Simulation summary

## CdZn15 (P-6m2)
r2SCAN+rVV10 results
net spin moment: 0.00 μB per atom

## ScSCl (Pmmn)
r2SCAN+rVV10 results
net spin moment: 0.00 μB per atom

## Hf3CuC2 (P6_3/mmc)
DFT (r2SCAN) results
theoretical density: 11.96 g/cm3
energy relative to competing phases: 110 meV per atom
cohesive energy per atom: 7.07 eV per atom
DOS at the Fermi level: 0.54 per eV per atom

## Y4InBi3As (P4/nmm), (001) surface, slab: large
the study of adsorption in BEEF-vdW (on RPBE's structures) results
BEEF-vdW ensemble spread of the H* binding energy: 0.17 eV
BEEF-vdW ensemble standard deviation of the CO adsorption energy: 0.15 eV
Bayesian error estimate (BEEF-vdW) for the difference in hydrogen and CO adsorption energies: 0.14 eV

## LuCdAsSe (P6_3mc), neutral point defect V_Se, Se-rich chemical potentials
r2SCAN+rVV10 results
energy of formation: 3.81 eV

## Cu2ZnSiTeS3 (Cm)
hybrid DFT (HSE06) results
ΔEf: -0.56 eV per atom

## Na2W2O7 (Cmce)
DFT (r2SCAN) results
mean atomic volume: 14.3 Å^3/atom
experiment: volume 14.36 Å³/atom (diffraction)

## NiBO3 (R-3)
DFT (r2SCAN) results
surface energy weighted by Wulff facet area fractions: 0.86 J/m2
ECS flatness: 1.44
particle elongation (Gibbs–Wulff construction): 1
formation energy at a particle size of 5 nm: -1.710 eV per atom

## CdZnSiO4 (Pnma), Co on Zn's site
r2SCAN, against HSE06's band edges results
depth of the donor charge transition level from the CBM: 2.05 eV
Co defect level depth (deepest level): 1.98 eV

## Zr13N14 (C2/m)
DFT (r2SCAN) results
ΔEf: -1.83 eV per atom

## U2ZrO4Cl8 (P-1)
DFT (r2SCAN) results
ΔEf: -2.40 eV per atom

## Be3AlPON4 (P2_1)
hybrid DFT (HSE06) results
theoretical bandgap: 7.12 eV

## AgTe(01-13) surface (P-3m1)
r2SCAN+D4 results
E_surf: 0.07 J/m2

## RbAgCuTaS4 (Ama2)
DFT (r2SCAN) results
net spin moment: 0.00 μB per atom

## Ca4Ni3FeO8 (R-3m)
r2SCAN+U results
max. atomic moment: 3.52 μB
saturation magnetization: 0.00 T
min(E_non-FM) − EFM: -1 meV per magnetic atom

## CuMg(OH)4 (P2_1/c)
r2SCAN+U+rVV10 results
mean atomic volume: 7.7 Å^3/atom

## MgNiSiO4 (Imma)
r2SCAN+U (on a learned potential's structures, which DFT didn't relax again where its forces were small, with any size correction from that potential's own relaxations) results
remark: here with no correction for the supercell's size
O vacancy migration barrier along the lowest-energy path: 2.21 eV

## Mg2Si5C5O4 (P3m1)
r2SCAN+rVV10 results
theoretical density: 3.31 g/cm3
energy relative to competing phases: 79 meV per atom
cohesive energy per atom: 6.30 eV per atom

## CsZr2BTe2 (P-3m1)
r2SCAN+rVV10 results
theoretical bandgap: 0.00 eV

## ZnGa23Nb5PO48 (P1)
DFT (r2SCAN) results
mean atomic volume: 11.3 Å^3/atom

## Ba6Sc2HfNbO12Br2 (P4mm)
r2SCAN+rVV10 results
mean atomic volume: 17.1 Å^3/atom

## Sc3RhS6 (F222)
G0W0 with the Wannier-Mott model (from r2SCAN) results
remark: estimated for the indirect exciton, with the direct one at 2.03 eV, and with the binding by the Wannier-Mott model
theoretical Eg^opt (G0W0+BSE): 1.78 eV

## Rh2TiSn (P4/mmm)
DFT (r2SCAN) results
ΔEf: -0.62 eV per atom

## PtGe23N32 (R-3m)
r2SCANh results
ΔEf: -0.04 eV per atom

## Cs4Li3MgSbTe3 (C2/m)
r2SCAN+rVV10 results
energy relative to competing phases: 20 meV per atom

## TiVAl2 (I4/mmm)
r2SCAN, from the Fermi surface results
average plasma frequency: 3.75 eV

## AgCu2O4 (P21/c), (10-1) surface
DFT (r2SCAN) results
E_surf: 0.93 J/m2

## aluminum (Al) (Immm)
DFT (r2SCAN) results
B0: 77 GPa
experiment: Al (phase not stated): bulk modulus 76.4 GPa (298 K, cubic, from single-crystal elastic constants)

## RbCa2AsBr2 (P-3m1)
r2SCAN+rVV10 results
mean atomic volume: 31.0 Å^3/atom

## Ag8Ru8O27(010) surface (Pm)
DFT (r2SCAN) results
E_surf: 0.64 J/m2

## Mg3ZnO4 (Cmmm), point defect Li_Mg
the study of a defect (r2SCAN, against HSE06's band edges) results
defect formation enthalpy at mid-gap EF under the growth conditions most favourable to the defect: -0.55 eV

## Ca6MgCu22 (R3m)
DFT (r2SCAN) results
theoretical bandgap: 0.00 eV